1. hexagonal Sn6SiO8 [P63mc], -1.6% (0001) biaxial strain: PBEsol lattice constant a 7.146 Å, lattice constant c 11.89 Å, density 5.486 g/cm³, mean distance to the nearest neighbour 1.939 Å, shortest distance from Sn to its first shell of neighbours 2.069 Å, longest distance from Sn to its first shell of neighbours 2.097 Å; vs observed: unstrained Sn6SiO8 (P63mc): a = 7.374, c = 11.96 Å (diffraction)
2. cubic ordered Si0.25Ge0.75C [P-43m], -1.5% (111) biaxial strain: PBEsol lattice constant a 4.473 Å, density 5.458 g/cm³, mean distance to the nearest neighbour 1.909 Å, shortest distance from C to its first shell of neighbours 1.880 Å, longest distance from C to its first shell of neighbours 1.968 Å, strain normal to the (111) plane 0.395 %
3. Cs3CuCoO4 [Cmcm]: PBE+U lattice constant a 6.541 Å, lattice constant b 10.32 Å, lattice constant c 11.36 Å
4. orthorhombic Co3Pd intermetallic [Imm2], spin-paired calculation: PBEsol lattice constant a 2.537 Å, lattice constant b 8.135 Å, lattice constant c 4.326 Å, density 10.53 g/cm³, mean distance to the nearest neighbour 2.452 Å
5. monoclinic ZrCl4 (zirconium chloride) [C2/c]: PBE+D3(BJ) (remark: doubtful) lattice constant a 12.04 Å, lattice constant b 7.333 Å
6. rhombohedral CrFe4Co10Ga5 intermetallic [R-3m]: PBE lattice constant a 4.044 Å, lattice constant c 49.51 Å
7. tetragonal BaSrTa2O6 (barium strontium tantalum oxide) [P4/mmm]: PBEsol lattice constant a 4.053 Å, lattice constant c 8.102 Å, density 8.518 g/cm³, mean distance to the nearest neighbour 2.185 Å, shortest distance from Ta to its first shell of neighbours 2.000 Å, longest distance from Ta to its first shell of neighbours 2.051 Å
8. hexagonal Zr4Cr3Mn5 intermetallic [P63/mmc]: PBE lattice constant a 5.041 Å, lattice constant c 16.07 Å
9. rhombohedral MgCaGe2Si2 [R3m]: PBEsol lattice constant a 3.840 Å, lattice constant c 29.55 Å, density 3.509 g/cm³, mean distance to the nearest neighbour 2.601 Å, shortest distance from Ge to its first shell of neighbours 2.476 Å, longest distance from Ge to its first shell of neighbours 2.476 Å
10. Cs2BrI [P4/mmm], -1% biaxial strain in the (001) plane: PBE lattice constant a 4.478 Å, lattice constant c 9.101 Å, density 4.301 g/cm³, mean distance to the nearest neighbour 3.867 Å, shortest distance from Br to its first shell of neighbours 3.834 Å, longest distance from Br to its first shell of neighbours 3.834 Å
11. hexagonal InGa2N3 (indium gallium nitride) [P63mc], -0.5% (0001) biaxial strain: PBE lattice constant a 3.319 Å, lattice constant c 16.45 Å, density 6.272 g/cm³, mean distance to the nearest neighbour 1.991 Å, shortest distance from N to its first shell of neighbours 1.943 Å, longest distance from N to its first shell of neighbours 2.195 Å
12. ZrPCl [P3m1], -1.2% biaxial strain in the (0001) plane: PBE+D3(BJ) lattice constant a 3.612 Å, lattice constant c 5.930 Å, density 3.907 g/cm³, mean distance to the nearest neighbour 2.563 Å, shortest distance from Cl to its first shell of neighbours 2.702 Å, longest distance from Cl to its first shell of neighbours 2.702 Å
13. PtNiGe [Pm], +1.6% biaxial strain in the (010) plane: PBE lattice constant a 6.601 Å, lattice constant b 3.528 Å, lattice constant c 7.459 Å, density 12.48 g/cm³, mean distance to the nearest neighbour 2.404 Å, shortest distance from Ge to its first shell of neighbours 2.297 Å
14. monoclinic ZnFePBr [Pm], +0.8% (100) biaxial strain: PBE lattice constant a 6.889 Å, lattice constant b 3.479 Å, lattice constant c 7.190 Å, density 5.101 g/cm³, mean distance to the nearest neighbour 2.449 Å, shortest distance from P to its first shell of neighbours 2.300 Å
15. orthorhombic KMnAlF6 (potassium manganese aluminum fluoride) [Imma]: PBE+U lattice constant a 7.235 Å, lattice constant b 7.342 Å, lattice constant c 10.20 Å
16. rock-salt TiN [Fm-3m]: PBEsol lattice constant a 4.205 Å, density 5.529 g/cm³, mean distance to the nearest neighbour 2.102 Å, shortest distance from N to its first shell of neighbours 2.102 Å, longest distance from N to its first shell of neighbours 2.102 Å; vs observed: a = 4.234 Å (rock salt (B1), powder, X-ray diffraction), density = 5.4 g/cm³ (cubic (fcc))
17. hexagonal Co2Ge: PBE lattice constant a 4.000 Å, lattice constant c 5.006 Å, density 9.120 g/cm³, mean distance to the nearest neighbour 2.374 Å; vs observed: a = 3.914, c = 5.004 Å (X-ray diffraction), density = 8.91 g/cm³ (hexagonal, theoretical)
18. SnPtS4, sheet, +2% uniaxial strain along a shortest lattice vector: r²SCAN lattice constant a 3.679 Å, lattice constant b 6.204 Å, mean distance to the nearest neighbour 2.429 Å, height between the outermost atoms 2.782 Å, shortest distance from Pt to its first shell of neighbours 2.397 Å, longest distance from Pt to its first shell of neighbours 2.414 Å
19. rhombohedral LaFeO3 (lanthanum iron oxide) [R-3c]: PBEsol lattice constant a 5.438 Å, lattice constant c 13.09 Å, density 7.215 g/cm³, mean distance to the nearest neighbour 2.035 Å, shortest distance from O to its first shell of neighbours 1.930 Å, longest distance from O to its first shell of neighbours 1.930 Å; vs observed: LaFeO3 (orthorhombic perovskite, Pbnm, Pnma): density = 6.705 g/cm³ (powder, XRD Rietveld refinement)
20. monoclinic HfCoNi2Si4 (hafnium cobalt nickel silicide) [Pm], [100] axis strained uniaxially by -0.8%: PBE lattice constant a 4.975 Å, lattice constant b 3.470 Å, lattice constant c 6.593 Å, density 7.059 g/cm³, mean distance to the nearest neighbour 2.352 Å, shortest distance from Hf to its first shell of neighbours 2.733 Å
21. orthorhombic GeSi2O6 [C222], [001] axis strained uniaxially by +1%: PBEsol lattice constant a 5.124 Å, lattice constant b 9.000 Å, lattice constant c 5.723 Å, density 2.828 g/cm³, mean distance to the nearest neighbour 1.631 Å, shortest distance from O to its first shell of neighbours 1.615 Å
22. tetragonal ZrMoO5 (zirconium molybdenum oxide) [I4mm], pressure: 4 GPa: PBEsol lattice constant a 5.239 Å, lattice constant c 9.458 Å, density 3.418 g/cm³, mean distance to the nearest neighbour 1.837 Å, shortest distance from O to its first shell of neighbours 1.777 Å, longest distance from O to its first shell of neighbours 1.999 Å
23. orthorhombic Sn2HfGeO8 [Pmmm], +1.6% (100) biaxial strain: PBEsol lattice constant a 3.102 Å, lattice constant b 6.769 Å, lattice constant c 6.799 Å, density 7.172 g/cm³, mean distance to the nearest neighbour 2.018 Å, shortest distance from Ge to its first shell of neighbours 1.978 Å
24. trigonal MoSnS2Se2 [P3m1], +0.75% (0001) biaxial strain: r2SCAN+rVV10 lattice constant a 3.473 Å, lattice constant c 25.04 Å, density 5.545 g/cm³, mean distance to the nearest neighbour 2.566 Å, shortest distance from S to its first shell of neighbours 2.476 Å, longest distance from S to its first shell of neighbours 2.579 Å